Computed values

2H delafossite AuAlO2(11-20) slab, slab thickness = 7.3 Å; HSE06@PBE; CBM depth below vacuum 3.65 eV
VPtS4 (P-3m1); PBEsol; density of states within about 0.4 eV of the Fermi energy 0.443 states/eV per atom; DOS spin polarization near EF 61.59 %; maximum spin magnetic moment on a single atom 1.068 μB
SnGeSb4Se4Te4 (Cm), 2D sheet, 1-layer slab; HSE06 (remark: doubtful: the step to a band edge, which was taken from another method's bands, may not hold here); CBM depth below vacuum 4.81 eV
Hf6In5 (P63/mmc); SevenNet-0 (machine-learned potential); volume 22.8 Å3/atom
Ta2AsP(100) slab (Imm2), slab thickness = 6.7 Å; PET-MAD-S 1.6 (machine-learned potential); surface energy 2.54 J/m^2
Mg3La3Tl2Ga (P-6); LAK; density of states within about 0.4 eV of the Fermi energy 0.355 states/eV per atom
monoclinic Ni3Se4(110) slab, slab thickness = 10.4 Å; PBE; surface energy 0.36 J/m^2
NbS2 (P63/mmc); PBE+D3(BJ); density of states within about 0.2 eV of the Fermi energy 0.850 states/eV per atom
CdZn3O4(11-20) slab (P3m1), slab thickness = 6.7 Å; PBEsol+D3 (remark: doubtful: it includes the strain energy of another functional's geometry); surface energy 1.25 J/m^2
W3MoTe8 (Pm), As(Te) (site 8 of 8), site fraction 1/16; PBE+D3(BJ); density of states within about 0.4 eV of the Fermi energy 0.308 states/eV per atom
β-HgS(110) slab (F-43m), slab thickness = 6.2 Å; HSE06; calculated Eg (direct) 1.762 eV [experiment: HgS (F-43m): optical gap = 0.54 eV (film, absorption edge from transmission and reflection)]
BVS4(100) slab (I-4), slab thickness = 12.6 Å; r²SCAN; calculated band-gap energy 0.00 eV